Simulation summary

SnGeSeTe [R3m, No. 160], (0001) in-plane biaxial strain of +1.5%
functional: MACE-MPA-0 (machine-learned potential)
V/N: 28.7 Å^3/atom

orthorhombic lanthanum yttrium oxide [Pnma, No. 62]
functional: PET-MAD-S 1.6 (machine-learned potential)
V/N: 15.3 Å^3/atom

PdNi₂ [Immm, No. 71], NSP calculation
functional: DFT-PBE
V/N: 12.4 Å^3/atom

L10 AuCu [P4/mmm], at 6 GPa
functional: PET-OMat-S (machine-learned potential)
V/N: 14.3 Å^3/atom
experimental value: AuCu (P4/mmm) at ambient pressure: volume = 14.39 Å³/atom (diffraction)

NbCrSi [P6̄2m, No. 189]
functional: DFT-PBE
V/N: 14.1 Å^3/atom

PdPb₂ [I4/mcm, No. 140], under an applied pressure of 1 GPa
functional: MACE-MPA-0 (machine-learned potential)
V/N: 23.9 Å^3/atom
experimental value: PdPb2 (I4/mcm) at ambient pressure: volume = 22.95 Å³/atom (diffraction)

zirconium monosulfide (ZrS) [P4/nmm, No. 129], (001) in-plane biaxial strain of -2.25%
functional: revPBE
V/N: 17.9 Å^3/atom
experimental value: unstrained ZrS (P4/nmm): volume = 19.88 Å³/atom (diffraction)

wurtzite magnesium telluride [P6₃mc, No. 186], uniaxially strained by +2% along [11̄00]
functional: DFT-PBEsol
V/N: 33.6 Å^3/atom
experimental value: unstrained MgTe (P63mc): volume = 32.42 Å³/atom (diffraction)

Li₂MnAlF₇ [Imma, No. 74]
functional: PBE+U
V/N: 12.1 Å^3/atom

Mn3AlC [Pm-3m]
functional: MACE-MPA-0 (machine-learned potential)
V/N: 11.3 Å^3/atom

Y₄As₂Te₃ [P6̄m2, No. 187]
functional: DFT-PBE
V/N: 31.8 Å^3/atom

Ba2PbSnO6 [P4/mmm]
functional: DFT-PBE
V/N: 15.5 Å^3/atom

HfWCSi [R3m, No. 160]
functional: DFT-r2SCAN
V/N: 14.2 Å^3/atom

hafnium indium carbide MAX phase [P6₃/mmc, No. 194]
functional: DFT-PBE
V/N: 17.8 Å^3/atom

silica (SiO₂) [P6₂22, No. 180], uniaxially strained by +1% along [0001]
functional: vdW-DF2
V/N: 14.4 Å^3/atom
experimental value: unstrained SiO2 (P6222): volume = 13.23 Å³/atom (diffraction)

LiOH [R3m]
functional: DFT-PBE
V/N: 7.9 Å^3/atom
experimental value: LiOH (P4/nmm): volume = 9.08 Å³/atom (diffraction)

WGeSi [Cm, No. 8]
functional: DFT (LDA)
V/N: 14.0 Å^3/atom

Pb₂STe [Pm, No. 6]
functional: DFT (LDA)
V/N: 29.4 Å^3/atom

HfZrN2 [P-6m2]
functional: DFT-PBEsol
V/N: 11.6 Å^3/atom

InAlB₂N₄ [Pm, No. 6]
functional: DFT-PBE
V/N: 10.5 Å^3/atom

ThCu₂H₂ [P6/mmm, No. 191]
functional: DFT-PBEsol
V/N: 11.9 Å^3/atom

monoclinic tantalum ditelluride [C2/m, No. 12], (001) in-plane biaxial strain of +1.6%
functional: PBE+D3(BJ)
V/N: 25.9 Å^3/atom
experimental value: unstrained TaTe2 (C2/m): volume = 26.32 Å³/atom (diffraction)

AgInCr4Se8 [F-43m]
functional: DFT-PBEsol
V/N: 21.5 Å^3/atom

ScFe2BiO6 [R3]
functional: DFT-PBEsol
V/N: 10.9 Å^3/atom

PtCu₂Al [R3m, No. 160]
functional: DFT-r2SCAN
V/N: 13.0 Å^3/atom

Ti₃Pb [P6₃/mmc, No. 194]
functional: DFT-r2SCAN
V/N: 18.4 Å^3/atom

tungsten mononitride (WN) [P6₃mc, No. 186], uniaxially strained by -1% along [0001]
functional: DFT-PBEsol
V/N: 10.0 Å^3/atom
experimental value: unstrained WN (P-6m2): volume = 10.23 Å³/atom (diffraction)

Ge2SnSiO8 [Pmmm]
functional: SevenNet-0 (machine-learned potential)
V/N: 10.1 Å^3/atom

Cd₂ZnCl₆ [C2/m, No. 12], (010) in-plane biaxial strain of +0.8%
functional: DFT (LDA)
V/N: 22.0 Å^3/atom

B1 iron(II) oxide, (111) in-plane biaxial strain of +1.6%
functional: DFT-PBEsol
V/N: 9.6 Å^3/atom
experimental value: unstrained FeO (Fm-3m): volume = 10.12 Å³/atom (298 K, diffraction)

CuAl5 [Pmmn], at 3 GPa
functional: EAM (force field)
V/N: 14.4 Å^3/atom

Mg3SnSe2Te2 [Pmmm], +2.25% uniaxial strain along [001]
functional: DFT-r2SCAN
V/N: 25.6 Å^3/atom